DFT results

Task: estimate the HSE06 result for lead(II) oxide in P4/nmm, No. 129.
Answer: computed lowest direct bandgap 2.81 eV, ρ_calc 8.30 g/cm^3 and energy above the convex hull of competing phases -172 meV per atom
Measurements on it find a smallest direct gap of 2.84 eV (300 K, optical absorption) and a density of 9.36 g/cm³ (red, 298 K).

Task: estimate the r²SCAN result for a neutral nickel vacancy (V_Ni) in Hf₂Ni₃Pd₃ in P6₃/mmc, No. 194 (Ni-rich).
Answer: E_form 1.8 eV

Task: estimate the r²SCAN result for Sc₉Al in Amm2, No. 38.
Answer: enthalpy of formation -0.1 eV per atom

Q: What does r²SCAN give for Cs2KNbF6 in I4/mmm (remark: the magnetic order is undecided)?
A: The net magnetization is 0.2 μB/atom.

Task: estimate the r²SCAN result for SrNb₃O₆ in P6₃/mcm, No. 193.
Answer: net magnetization 0.0 μB/atom

Q: What does r²SCAN give for dicobalt germanide in Cmcm, No. 63?
A: The maximum atomic magnetic moment μ_max is 1.53 μB, the Js is 0.94 T, the Fermi-level spin polarization magnitude is 43 % and the energy by which FM order is favored over the best competing order is 79.6 meV per magnetic atom.

Q: What does r2SCAN+rVV10 give for arsenic pentasulfide in Fdd2, No. 43?
A: The ρ_calc is 2.67 g/cm^3, the energy above the convex hull of competing phases is 65 meV per atom and the cohesive energy (E_coh) is 3.13 eV per atom.

Task: estimate the r²SCAN result for Hf₅Ge₃(101̄2) in P6₃/mcm, No. 193.
Answer: surface energy 1.9 J/m²